Computed values

Ag<sub>2</sub>CdS<sub>2</sub>Se<sub>2</sub>Si [No. 5], -0.8% biaxial strain in the (001) plane by HSE06 hybrid DFT → volume per atom 23.9 Å³ per atom
Ir<sub>2</sub>Ni [No. 164], -0.75% biaxial strain in the (11-20) plane by MACE-MPA-0 (machine-learned potential) → volume per atom 13.4 Å³ per atom
AuBa<sub>2</sub>Ir [No. 160] by DFT-LDA → volume per atom 34.5 Å³ per atom
HfPd<sub>3</sub> [No. 221] by r2SCAN meta-GGA → volume per atom 15.7 Å³ per atom; vs measured: HfPd3 (P63/mmc): volume 15.57 Å³/atom (diffraction)
NbC [P-6m2], +0.8% uniaxial strain along [0001] by BEEF-vdW → volume per atom 11.7 Å³ per atom; vs measured: unstrained NbC (Fm-3m): volume 11.16 Å³/atom (diffraction)
C<sub>34</sub>H<sub>44</sub> [No. 2], at 3 GPa by r²SCAN+rVV10 → volume per atom 6.9 Å³ per atom; vs measured: C34H44 (P-1) at ambient pressure: volume 8.63 Å³/atom (223 K, diffraction)
Pd2AuCoSn4 [P-3m1] by MACE-MPA-0 (machine-learned potential) → volume per atom 20.4 Å³ per atom
Al<sub>5</sub>Mo [No. 150] by r2SCAN meta-GGA → volume per atom 15.1 Å³ per atom; vs measured: volume 15.45 Å³/atom (diffraction)
HNaS [No. 11] by BEEF-vdW → volume per atom 17.6 Å³ per atom
C14 Co<sub>2</sub>Ta [No. 194], +1% biaxial strain in the (0001) plane by GGA-PBEsol → volume per atom 12.4 Å³ per atom; vs measured: unstrained Co2Ta (Fd-3m): volume 12.59 Å³/atom (diffraction)
C<sub>10</sub>H<sub>8</sub>BCl<sub>2</sub>N<sub>2</sub> [No. 2], at 1 GPa by rVV10 (remark: doubtful: the cell isn't fully relaxed) → volume per atom 10.2 Å³ per atom; vs measured: C10H8BCl2N2 (P-1) at ambient pressure: volume 11.18 Å³/atom (100 K, diffraction)
Al<sub>2</sub>Co<sub>3</sub>Ir<sub>2</sub>Pt [No. 47], -0.5% biaxial strain in the (001) plane by r2SCAN meta-GGA → volume per atom 13.1 Å³ per atom
Ga<sub>2</sub>In<sub>5</sub>PSb<sub>6</sub> [No. 160], +2% biaxial strain in the (0001) plane by GGA-PBEsol → volume per atom 32.4 Å³ per atom
Cl<sub>4</sub>HNa<sub>5</sub> [No. 139] by GGA-PBEsol → volume per atom 20.9 Å³ per atom
O<sub>8</sub>V<sub>2</sub>W [No. 35], +1% biaxial strain in the (001) plane by MACE-MPA-0 (machine-learned potential) → volume per atom 13.5 Å³ per atom
CoPtNi2Si4 [I4mm], +1.2% biaxial strain in the (001) plane by r2SCAN meta-GGA → volume per atom 12.1 Å³ per atom
Mo<sub>2</sub>PdPt<sub>7</sub>W<sub>2</sub> [No. 25], +1.5% biaxial strain in the (001) plane by GGA-PBEsol → volume per atom 15.2 Å³ per atom
RhC<sub>6</sub>N<sub>6</sub>H<sub>3</sub> [No. 162] by HSE06 hybrid DFT → volume per atom 13.8 Å³ per atom
Al<sub>2</sub>Cu<sub>2</sub>IrNi<sub>2</sub>Pt [No. 115] by r2SCAN meta-GGA → volume per atom 12.6 Å³ per atom
C<sub>7</sub>H<sub>7</sub>ClO<sub>4</sub> [No. 2], at 2 GPa by HSE06+D3(BJ) (remark: doubtful: the cell isn't fully relaxed) → volume per atom 9.1 Å³ per atom; vs measured: C7H7ClO4 (P-1) at ambient pressure: volume 10.36 Å³/atom (120 K, diffraction)
ordered Hf<sub>2.5</sub>Zr<sub>0.5</sub>C<sub>2</sub>N [No. 12] by BEEF-vdW → volume per atom 12.4 Å³ per atom
CCl<sub>3</sub>F<sub>3</sub>Ge [No. 12] by r²SCAN+D3(BJ)-ATM → volume per atom 21.8 Å³ per atom
O<sub>2</sub>PbS<sub>2</sub>SrZn<sub>2</sub> [No. 156] by r²SCAN+rVV10 → volume per atom 19.1 Å³ per atom
ZnOsPd6 [P4/mmm] by optPBE-vdW → volume per atom 15.1 Å³ per atom